Computed values

VMo3N4 [P-3m1, #164] by r2SCAN+SOC → average volume per atom 9.7 Å³ per atom
MgThN2 [Pmmn] by HSE06 → average volume per atom 15.7 Å³ per atom
LaAgMgAl4 [P4/mmm] by r2SCAN → average volume per atom 21.3 Å³ per atom
TaV3Zn2C2 [P3m1, #156] by r2SCAN → average volume per atom 12.5 Å³ per atom
Ag3TiAl4 [P4/mmm] by r2SCAN → average volume per atom 16.3 Å³ per atom
Pd8Al [I4/mmm] by optPBE-vdW → average volume per atom 15.2 Å³ per atom
SrSn2As2 [C2/m] by vdW-DF-cx → average volume per atom 27.4 Å³ per atom [measured: SrSn2As2 (R3m): volume 27.27 Å³/atom (diffraction)]
SrMgPtGe2 [I-4m2, #119], +2.25% isotropic strain within the (001) plane by HSE12 → average volume per atom 21.0 Å³ per atom
PbHfO3 [R3m], -2.25% biaxial strain in the (0001) plane by PET-OMat-S+D3(BJ) (machine-learned potential) → average volume per atom 14.0 Å³ per atom [measured: unstrained PbHfO3 (Pbam): volume 14.10 Å³/atom (100 K, diffraction)]
ordered Al0.5In0.5Te [I222, #23] by r2SCAN → average volume per atom 31.2 Å³ per atom
Ta2TiSi2C5 [P3m1] by r2SCAN → average volume per atom 12.4 Å³ per atom
NaLi5TePo2 [Imm2, #44] by PBEsol → average volume per atom 25.4 Å³ per atom
hcp gold [P6_3/mmc, #194] by LDA → average volume per atom 16.6 Å³ per atom [measured: volume 17.77 Å³/atom (diffraction)]
half-Heusler YPdSb by LDA → average volume per atom 22.6 Å³ per atom
Hf2PtSi2 [Immm] by HSE06 → average volume per atom 16.5 Å³ per atom
Sc3InO [Pmmm] by rev-vdW-DF2 → average volume per atom 17.8 Å³ per atom
WMoRu5Ag [Amm2] by PBEsol → average volume per atom 14.1 Å³ per atom
Mg8Cu2AlZn [P422, #89], uniaxially strained by +1% along [001] by PBEsol → average volume per atom 18.9 Å³ per atom
rutile tungsten dioxide by PET-OMAD-S (machine-learned potential) → average volume per atom 11.0 Å³ per atom [measured: WO2 (P21/c): volume 11.09 Å³/atom (diffraction)]
Pb3SnTe4 [P4/mmm] by LDA → average volume per atom 31.8 Å³ per atom
PdAuCu2 [R3m, #160] by r2SCAN → average volume per atom 14.1 Å³ per atom
YCuIn3 [I4mm] by WC → average volume per atom 22.3 Å³ per atom
ordered Ba0.5Ca0.5Zn0.5Mg0.5 [F-43m, #216] by vdW-DF-cx → average volume per atom 31.4 Å³ per atom
V2Ni [C2/m, #12] by SG4 → average volume per atom 12.0 Å³ per atom
ordered MgSe0.5Te0.5 [P3m1, #156] by r2SCAN → average volume per atom 29.8 Å³ per atom
Cu3PdNi4 [R-3m, #166] by PBEsol → average volume per atom 11.3 Å³ per atom
Pb4SnS3Se2 [Imm2, #44] by HSE06 → average volume per atom 27.3 Å³ per atom
CaZnOS [P3m1] by MACE-MPA-0 (machine-learned potential) → average volume per atom 17.7 Å³ per atom
HfCrAg [P4/nmm, #129] by mBEEF → average volume per atom 16.2 Å³ per atom
Cs2Na2Mg4SbAs3 [I4mm], -1.2% biaxial strain in the (001) plane by PBEsol → average volume per atom 29.4 Å³ per atom
r-BN [R3m], at 4 GPa by r2SCAN+rVV10 → average volume per atom 8.1 Å³ per atom [measured: BN (F-43m) at ambient pressure: volume 5.91 Å³/atom (diffraction)]
cubic indium nitride by LDA → average volume per atom 15.4 Å³ per atom [measured: InN (P63mc): volume 15.39 Å³/atom (diffraction)]